{"compound": "orthorhombic FeVO₂(OH)₂", "space_group": "No. 43", "method": "HSE06 hybrid DFT", "theoretical lowest direct bandgap [eV]": 2.46, "ρ [g cm⁻³]": 4.38}
{"compound": "elpasolite Rb₂KGaF₆", "method": "HSE06 hybrid DFT", "theoretical lowest direct bandgap [eV]": 8.43}
{"compound": "triclinic AgP₄Br", "space_group": "No. 2", "method": "HSE06 hybrid DFT", "theoretical lowest direct bandgap [eV]": 1.22}
{"compound": "tetragonal RbCuMnTe₂", "space_group": "No. 119", "method": "HSE06 hybrid DFT", "theoretical lowest direct bandgap [eV]": 2.59}
{"compound": "tetragonal Ag₂HgO₂", "space_group": "No. 88", "method": "HSE06 hybrid DFT", "theoretical lowest direct bandgap [eV]": 1.67}
{"compound": "hexagonal LiNbSe₂", "space_group": "No. 194", "method": "HSE06+D3", "theoretical lowest direct bandgap [eV]": 1.94, "ρ [g cm⁻³]": 6.41}
{"compound": "trigonal Li₂PdI₆", "space_group": "No. 162", "method": "HSE06 hybrid DFT", "theoretical lowest direct bandgap [eV]": 1.35}
{"compound": "monoclinic Li₄AlSbO₆", "space_group": "No. 5", "method": "HSE06 hybrid DFT", "theoretical lowest direct bandgap [eV]": 6.20}
{"compound": "orthorhombic BaCdOS", "space_group": "No. 62", "method": "HSE06 hybrid DFT", "theoretical lowest direct bandgap [eV]": 3.06}
{"compound": "AgMnF4", "space_group": "P21/c", "method": "GGA-PBE", "theoretical lowest direct bandgap [eV]": 1.13}
{"compound": "baddeleyite-type NbON", "method": "r2SCANh", "theoretical lowest direct bandgap [eV]": 2.82, "ρ [g cm⁻³]": 6.40, "energy relative to competing phases [meV per atom]": -70, "experiment": "NbON (P21/c): optical gap = 2.1 eV (at an unstated temperature, on a film)"}
{"compound": "rhombohedral BaLu₂HfO₆", "space_group": "No. 146", "method": "r2SCAN meta-GGA", "theoretical lowest direct bandgap [eV]": 4.82, "theoretical Eg^SOC [eV]": 4.66}